Simulation summary

1. Si1 Ta2 [I4/mcm]: GGA-PBE volume 16.2 Å³ per atom
2. C1 N1 Zr2 [P4/mmm], (1,1) superlattice: GGA-PBEsol resistivity at 300 K 13.3 μΩ cm
3. ordered Si₀.₅Ge₀.₂₅Sn₀.₂₅ [Pmm2], +2.25% isotropic strain within the (001) plane: LDA energy relative to the unstrained cell 8.692 meV/atom, mean in-plane stress, positive in tension 2.595 GPa
4. bcc Bi: rSCAN (remark: doubtful: it includes the strain energy of another functional's geometry) energy relative to the R-3m structure 215.5 meV/atom
5. Y3TlZn2 [P-3m1]: optB88-vdW volume 24.1 Å³ per atom
6. Li1 O1 Rb1 [P4/nmm]: GGA-PBEsol (remark: doubtful) static dielectric constant 9.6
7. CaCrS4 [I41/amd]: GGA-PBEsol lowest optical phonon at the zone centre (negative if imaginary) -53.82 cm⁻¹
8. Mo1 N4 Nb3 [P6̄m2]: GGA-PBEsol lowest optical phonon at the zone centre (negative if imaginary) 113.0 cm⁻¹, resistivity from phonons at 300 K (in the basal plane) 25.75 μΩ cm, resistivity from phonons at 300 K (along c) 104.6 μΩ cm, electron-phonon coupling constant λ 0.421, electrons' mean free path at 300 K 6.027 nm
9. Hf2 Ir1 [I4/mcm]: LDA volume 18.8 Å³ per atom
10. YB2 [I4/mmm]: GGA-PBE density of states within about 0.2 eV of the Fermi level 0.585 states/eV per atom, mean Fermi velocity 5.152 10⁵ m/s
11. CdZrO3 [R-3]: GGA-PBEsol formation energy -2.53 eV per atom
12. antifluorite Rb₂S [Fm3̄m]: LDA volume 35.5 Å³ per atom [measured: volume = 37.31 Å³/atom (diffraction)]
13. Pd2CuAu [P3m1]: WC density of states within about 0.2 eV of the Fermi level 0.753 states/eV per atom, mean Fermi velocity 4.226 10⁵ m/s
14. Nowotny–Juza LiZnN, under an applied pressure of 5 GPa: LDA lowest optical phonon at the zone centre (negative if imaginary) 378.7 cm⁻¹
15. Al1 Ga2 N3 [Imm2]: LDA volume 10.8 Å³ per atom
16. Au: SCAN density of states within about 0.4 eV of the Fermi level 0.293 states/eV per atom
17. ordered In₀.₅Ga₀.₅N [R3m]: PET-OMAD-S (machine-learned potential) (remark: without LO-TO splitting) highest zone-center phonon frequency 642 cm⁻¹
18. ordered Sn₀.₅Si₀.₅O₂ [Cmmm]: GGA-PBE formation energy -2.02 eV per atom
19. As1 Mg1 Na1 [P4/nmm], -1% isotropic strain within the (001) plane: HSE06@PBE calculated smallest direct gap 1.779 eV
20. 8H-SiC, P63mc starting geometry (form 2): PET-OMAD-S (machine-learned potential) lattice thermal conductivity across the c axis at 300 K 395.5 W/(m K) [measured: SiC (6H, P63mc): thermal conductivity = 490 W/(m K) (single crystal, in the basal plane, 300 K, high purity)]
21. AlBPSb [P3m1]: GGA-PBEsol formation energy -0.06 eV per atom
22. Al1 B1 N2 [R3̄m]: r²SCAN mean electron effective mass 0.42 electron masses
23. As1 Co1 Zr1 [F4̄3m]: GGA-PBEsol (remark: doubtful) mean electron effective mass 2.30 electron masses
24. blue gold (AuIn₂), -3% isotropic strain within the (001) plane: GGA-PBEsol resistivity from phonons at 300 K (in the basal plane) 7.129 μΩ cm, resistivity from phonons at 300 K (along c) 6.417 μΩ cm, electron-phonon coupling constant λ 0.369, electrons' mean free path at 300 K 16.72 nm [measured: unstrained AuIn2 (Fm-3m): resistivity = 8 μΩ cm (295 K, quoted from Jan et al.), resistivity = 6.3 μΩ cm (273 K)]
25. Ag1 Ni2 Sn1 [Fm3̄m]: r²SCAN volume 14.3 Å³ per atom
26. stishovite (SiO₂) [P4₂/mnm], under an applied pressure of 2.5 GPa: GGA-PBE volume 7.9 Å³ per atom [measured: SiO2 (P42/mnm) at ambient pressure: volume = 7.75 Å³/atom (diffraction)]
27. Al1 C1 Nb1 W1 [P6₃mc]: WC density of states within about 0.2 eV of the Fermi level 0.398 states/eV per atom
28. Ga1 P1, +1.5% isotropic strain within the (001) plane: GGA-PBEsol density 4.090 g/cm³, mean distance to the nearest neighbour 2.368 Å, shortest distance from P to its first shell of neighbours 2.368 Å, longest distance from P to its first shell of neighbours 2.368 Å, strain normal to the (001) plane -1.352 % [measured: unstrained Ga1 P1 (F-43m): density = 4.14 g/cm³]
29. Co1 Ni1 Ta2 [Pmmm]: GGA-PBEsol Poisson's ratio (Hill average) 0.384, longitudinal speed of sound in a polycrystal 4.649 km/s, transverse speed of sound in a polycrystal 2.015 km/s, elastic Debye temperature 282.9 K
30. Cd1 F2 [P4₂/mnm]: GGA-PBE volume 16.1 Å³ per atom [measured: Cd1 F2 (Fm-3m): volume = 13.03 Å³/atom (diffraction)]
31. Ga1 Sb1, +1.5% (110) biaxial strain, out-of-plane dimension fixed: GGA-PBEsol mean distance to the nearest neighbour 2.667 Å, shortest distance from Sb to its first shell of neighbours 2.667 Å, longest distance from Sb to its first shell of neighbours 2.677 Å
32. hcp Lu: GGA-PBE volume 29.1 Å³ per atom [measured: volume = 29.50 Å³/atom (diffraction)]